Cs2SnI6 (space group Fm-3m), S substituting for I, 1 in 24 by PBE => cell length a 12.00 angstrom, average distance from the dopant site to its nearest neighbor 2.430 angstrom, change in cell volume per atom -1.151 %
Hf3ZrO8 (space group I-42m), substitutional copper impurity at the hafnium site (site 1 of 2), on 1 of 6 sublattice sites by r²SCAN => cell length a 5.039 angstrom, c lattice constant 10.38 angstrom, mean dopant-site bond length (CN = 4) 1.942 angstrom, change in cell volume per atom -0.471 %
Hf3Si3N8 (space group R3) by PBEsol => cell length a 9.133 angstrom, c lattice constant 6.668 angstrom
wurtzite gallium monoarsenide, substitutional carbon impurity at the arsenic site, with 12.5% carbon by PBE => cell length a 3.958 angstrom, c lattice constant 6.541 angstrom, mean dopant-site bond length (CN = 4) 2.084 angstrom, change in cell volume per atom -7.345 %
TiTa2NbC4 (space group Cmmm), substitutional boron impurity at the carbon site (next to 1 Nb, 4 Ta and 1 Ti), with 25% boron by r²SCAN => cell length a 6.338 angstrom, b 8.919 angstrom, c lattice constant 3.167 angstrom, mean dopant-site bond length (CN = 6) 2.248 angstrom, change in cell volume per atom 2.251 %
SnPt2Se6 (space group R-3) by PBE+D3(BJ) => cell length a 6.588 angstrom, c lattice constant 15.50 angstrom
HfRh3 (space group Pm-3m) by PBE => cell length a 3.944 angstrom, D_calc 13.19 g/cc, avg. NN distance r_NN 2.789 angstrom, shortest interatomic distance d_min 2.789 angstrom [experiment: a = 3.911 Å (Cu3Au type)]
α-Si3N4 (space group P31c), S substituting for N (site 1 of 4), 1 in 16 by PBE => cell length a 8.011 angstrom, c lattice constant 5.743 angstrom, mean dopant-site bond length (CN = 3) 2.099 angstrom, change in cell volume per atom 5.004 %
TiNiSi2, (100) film, ≈8-Å-thick layer, indices in the ordered crystal's lattice basis by PBEsol => cell length a 4.939 angstrom, b 5.432 angstrom, avg. NN distance r_NN 2.378 angstrom, vertical distance between the top and bottom atoms 5.944 angstrom
SnGeS2Se2 (space group C2/m) by r2SCAN+D3(BJ) => cell length a 13.58 angstrom, b 3.627 angstrom, c lattice constant 6.274 angstrom
K4SnTe4 (space group P-43m), substitutional arsenic impurity at the tellurium site, with 25% arsenic by PBEsol => cell length a 7.062 angstrom, average distance from the dopant site to its nearest neighbor 2.562 angstrom, change in cell volume per atom -3.178 %
Sc5InN6 (space group C2/m), substitutional silicon impurity at the nitrogen site (next to 1 In and 5 Sc), on 1 of 12 sublattice sites by PBEsol => cell length a 16.99 angstrom, b 3.245 angstrom, c lattice constant 5.579 angstrom, mean dopant-site bond length (CN = 6) 2.458 angstrom, change in cell volume per atom 6.020 %
Cd4ZnS2Te3 (space group Cm) by PBE => cell length a 7.665 angstrom, b 4.425 angstrom, c lattice constant 18.29 angstrom
zirconium(IV) selenide (ZrSe2) (space group P-3m1), biaxially strained by +0.75% in the (0001) plane by PBE+D3(BJ) => cell length a 3.768 angstrom, c lattice constant 6.022 angstrom [experiment: unstrained ZrSe2 (CdI2 type, P-3m1): a = 3.79, c = 6.18 Å]
alpha-anhydrous cadmium sulfate by PBE => cell length a 6.589 angstrom, b 4.856 angstrom, c lattice constant 4.887 angstrom [experiment: a = 6.558, b = 4.698, c = 4.719 Å (diffraction, on the paper's own axes)]
calcite-type AlBO3 (space group R-3c), Sn substituting for Al, 1 in 8 by r²SCAN => cell length a 4.524 angstrom, c lattice constant 14.13 angstrom, mean dopant-site bond length (CN = 6) 2.186 angstrom, change in cell volume per atom 5.518 %